Calculations on the bcc indium(001) surface (9.5 Å thick) with SevenNet-0 (machine-learned potential) yield a surface energy of 0.29 J/m². Experiment gives In (I4/mmm) a mean surface energy of 0.674 J/m² (high temperature, near melting point).

Calculations on the C49 zirconium disilicide(001) surface (7.4 Å thick) with LDA (remark: doubtful: it includes the strain energy of another functional's geometry) yield a surface energy of 1.82 J/m².

With PBEsol, we obtain for the SnGeTe2(11-20) surface in C2/m, monoclinic (6.5 Å thick) (remark: doubtful: the cells may differ in a second way, such as a distortion that only some of them made, so their differences needn't come from the stated change) a mean distance to the nearest neighbour of 2.809 Å, a distance between the film's outermost nuclei of 4.205 Å and a shortest distance between two atoms of 2.665 Å.

Calculations on a two-dimensional structure of Sb2Se2Te in R-3m, rhombohedral (1L) with PBE0@PBE yield a theoretical smallest direct gap of 2.007 eV.

With PBE+D3(BJ), we obtain for hafnium tetrachloride in P2/c, monoclinic a lattice constant a of 6.310 Å, a lattice constant b of 7.386 Å, a lattice constant c of 6.176 Å, a density of 3.900 g/cm³, a mean distance to the nearest neighbour of 2.376 Å and a β of the conventional cell of 108.6 °. In experiments on it, a = 6.327, b = 7.377, c = 6.2 Å (diffraction, on the paper's own axes) and the density is 3.9 g/cm³.

Calculations on a (110)-oriented slab of CoHf (film thickness ~9 Å) with PBEsol (remark: doubtful) yield a mean distance to the nearest neighbour of 2.581 Å and a height between the outermost atoms of 6.676 Å.

Calculations on MoW2SiGe5 in C2, monoclinic with PBEsol yield a formation energy of -0.08 eV per atom.

Calculations on the Ni3Pt(110) surface in P4/mmm, tetragonal (3.7 Å thick) with PBEsol yield a mean distance to the nearest neighbour of 2.370 Å, a distance between the film's outermost nuclei of 1.924 Å and a shortest distance between two atoms of 2.319 Å.

Calculations on the CuScP2(100) surface in P4/nmm, tetragonal (7.2 Å thick) with PBE yield a mean distance to the nearest neighbour of 2.378 Å, a distance between the film's outermost nuclei of 5.860 Å and a shortest distance between two atoms of 2.263 Å.

Calculations on GaAlN2 in Cm with PBEsol yield a theoretical widest gap near the Fermi level of 2.894 eV and a theoretical gap between filled and empty levels of 2.894 eV.

With PBE, we obtain for a (0001) film of Pt2Rh (about 14 Å thick ({111} on the underlying cubic axes), with Ni for the outermost Pt) (remark: doubtful) a work function of 4.58 eV.

Calculations on the gold(111) surface in Fm-3m, cubic (9.6 Å thick) with r2SCAN (remark: doubtful: it includes the strain energy of another functional's geometry) yield a surface energy of 0.92 J/m². When Au (fcc, Fm-3m) is measured, the mean surface energy is 1.4 J/m² (solid surface tension).

Calculations on indium at the iridium position in PdIr2 in I4/mmm, tetragonal (1-in-18 replacement) with PW91 (remark: doubtful: it includes the strain energy of another functional's geometry) yield a substitution energy of -0.05 eV.

With LDA, we obtain for WTaSeTe3 in P3m1 (remark: doubtful) a density of states within about 0.4 eV of the Fermi level of 0.458 states/eV per atom.

Calculations on a two-dimensional structure of B6C3Se2S with PBEsol (remark: doubtful: the cell and its end members may not have kept one structure) yield an energy of mixing from B2CSe and B2CS as such sheets of -11.03 meV/atom.

Calculations on W3Ta2CN4 in P-6m2, hexagonal with PBEsol yield a density of states within about 0.4 eV of the Fermi level of 0.394 states/eV per atom.

Calculations on the ZnCdO2(010) surface in Pmc21, orthorhombic (12.0 Å thick) with SevenNet-0 (machine-learned potential) yield a surface energy of 0.69 J/m².

With GLLB-SC, we obtain for bismuth telluride in R-3m, rhombohedral a hole mass (harmonic mean over directions) of 0.082 m_e. As measured, Bi2Te3 (R-3m) has a hole mass of 0.21 m_e (300 K).

Calculations on a sheet of GeSb2SeTe3 with LDA (remark: doubtful) yield an electron affinity of 4.93 eV.

Calculations on a (0001)-oriented slab of lithium niobate (film thickness ~9 Å) with LDA yield an electron affinity of 3.00 eV.

With PBEsol, we obtain for the Al6SbP2As3(10-10) surface in P31m, trigonal (12.0 Å thick) an electron affinity of 3.91 eV.

Calculations on TaZrN2 in C2/m, monoclinic with PBEsol yield a lattice constant a of 12.15 Å, a lattice constant b of 3.049 Å, a lattice constant c of 5.299 Å, a density of 11.27 g/cm³, a mean distance to the nearest neighbour of 2.207 Å and a β of the conventional cell of 115.7 °.

With rev-vdW-DF2, we obtain for hafnium at the scandium position (site 3 of 3) in GaSc5N6 in P-3m1, trigonal (1-in-20 replacement) a theoretical widest gap near the Fermi level of 0.222 eV and a theoretical gap between filled and empty levels of 0.000 eV.

With PBEsol, we obtain for Al2Cu in Pmmm a lattice constant a of 2.656 Å, a lattice constant b of 3.628 Å, a lattice constant c of 8.919 Å, a density of 4.542 g/cm³, a mean distance to the nearest neighbour of 2.644 Å and a shortest distance between two atoms of 2.641 Å. In experiments on Al2Cu (θ, I4/mcm), the density is 4.36 g/cm³.

Calculations on Ge7C in Cm, monoclinic with SevenNet-l3i5 (machine-learned potential) yield a volume of 20.6 Å³ per atom.

With PBEsol, we obtain for Al2Sc3N5 in Immm, orthorhombic (remark: doubtful) a mean electronic relative permittivity of 8.927 and a long-wavelength refractive index (mean over directions) of 2.988.

Calculations on N substituting for C (site 2 of 3) in HfTaNbC3 in Imm2 (16.7% N) with r2SCAN yield a density of states within about 0.4 eV of the Fermi level of 0.252 states/eV per atom.

Calculations on a neutral native sulfur interstitial in Tl3SbS3 in R3m, rhombohedral (28-atom cell, μ_i = μ_i(pure element)) with PBEsol yield a formation energy of 0.43 eV.

With PBEsol, we obtain for zinc at the indium position in AlInN2 in R3m, rhombohedral (1-in-7 replacement) (remark: doubtful: the moment doesn't fit the electron count, so bands are partly filled on this k-mesh) a net spin moment of the cell of 0.543 μB and a largest spin moment on one atom of 0.072 μB.

Calculations on the NiPtSi2(010) surface in Pmn21, orthorhombic (5.4 Å thick) with PBE yield a work function of 5.01 eV.

Calculations on MnP-type NiSi in Pnma with LDA (remark: doubtful: it includes the strain energy of another functional's geometry) yield a formation energy of -0.58 eV per atom. When it is measured, the formation enthalpy is -85.3 kJ/mol, or -0.442 eV/atom (298 K).

With vdW-DF-cx, we obtain for a neutral N vacancy (site 3 of 3) in Sc7InN8 in C2/m (32-atom cell, from the pure elements) (remark: doubtful: it includes the strain energy of another functional's geometry) a formation energy of 3.47 eV.